First-principles data

With PBE0@PBE, we obtain for the (11-20) surface of InYAl2N4 in P3m1 (8.5 Å film) a theoretical band gap of 3.04 eV.

With PBE, we obtain for the (11-20) surface of PtPdSi4 in R-3m (6.5 Å film) a theoretical band gap of 0.00 eV.

With rev-vdW-DF2, we obtain for Se3Te5 in I4/mmm a theoretical band gap of 0.00 eV.

Experimentally, bulk HfSe2 (P-3m1) has a band gap of 1.13 eV. With PBE+D3(BJ), we obtain for a sheet of 1T-HfSe2 in P-3m1 (5 layers) a theoretical band gap of 0.34 eV.

Calculations on Al2Si2Sr (11-20) in P-3m1 (8.4 Å film) with PBE yield a theoretical band gap of 0.43 eV.

With PW91, we obtain for GeHf3O8 in C2/m a theoretical band gap of 2.26 eV.

Calculations on rhombohedral perovskite AlBiO3 (11-20) (10.7 Å film) with r2SCAN yield a theoretical band gap of 2.57 eV.

With HSE06@PBE, we obtain for InO6PSr2 (110) in Fm-3m (5.4 Å film) a theoretical band gap of 3.49 eV.

With PBE, we obtain for the (100) surface of In4AlP2As3 in C2 (14.0 Å film) a theoretical band gap of 0.96 eV.

When ZnSnP2 (chalcopyrite, I-42d) is measured, the band gap is 1.45 eV (300 K, direct, undoped). With HSE06@PBE, we obtain for ordered chalcopyrite zinc tin phosphide (110) (6.0 Å film) a theoretical band gap of 0.67 eV.

Measurements on bulk AuSn (B8_1, P63/mmc) find a band gap of 0 eV (a metal, no gap). Calculations on δ-AuSn (11-20) (8.6 Å film) with LDA yield a theoretical band gap of 0.00 eV.

As measured, bulk Sb2SeTe2 (R-3m) has a band gap of 0.34 eV (296 K, optical transmission). Calculations on a freestanding sheet of tetradymite-type Sb2SeTe2 (3 layers) with LDA yield a theoretical band gap of 0.23 eV.

Calculations on CdCl4Na2 (010) in Pbam (11.8 Å film) with PBEsol yield a theoretical band gap of 3.84 eV.

With HSE06@PBE, we obtain for AsIn3P2 (11-20) in P3m1 (6.2 Å film) a theoretical band gap of 1.03 eV.

Calculations on Ge3SeSn2Te4 (010) in Cm (8.5 Å film) with HSE06 (remark: doubtful: the k-mesh, or the interpolation on it, may be too coarse) yield a theoretical band gap of 0.97 eV.

Measurements on ZnSnO3 (R-3) find a band gap of 3.7 eV (powder, optical absorption). With HSE06@PBE, we obtain for zinc metastannate in C2/m a theoretical band gap of 3.23 eV.

In the lab, ZnSnSb2 (I-42d) shows a band gap of 0.4 eV. With PBE, we obtain for chalcopyrite-type zinc tin antimonide a theoretical band gap of 0.00 eV.

In experiments on MgGeN2 (Pna21), the band gap is 4.28 eV (film, optical transmittance). With LDA, we obtain for orthorhombic magnesium germanium nitride (010) (16.6 Å film) a theoretical band gap of 2.08 eV.

Calculations on a freestanding sheet of Pt3S2Se4 in R3 (1 layer) with LDA yield a theoretical band gap of 1.46 eV.

As measured, bulk In2O3 (corundum type, R-3c) has a band gap of 3.0 eV (approximate). With r2SCAN, we obtain for corundum-type indium(III) oxide (0001) in R-3c (14.8 Å film) a theoretical band gap of 1.80 eV.

With HSE06@PBE, we obtain for calcium zirconate in P3m1 a theoretical band gap of 5.54 eV.

Calculations on CuPd3 (100) in I4/mmm (3.8 Å film) with PBEsol yield a theoretical band gap of 0.00 eV.

With r2SCAN, we obtain for AlGaN3Sc (11-20) in P3m1 (6.4 Å film) a theoretical band gap of 2.30 eV.

With HSE06@PBE, we obtain for HgZn3S4 in Cm a theoretical band gap of 2.30 eV.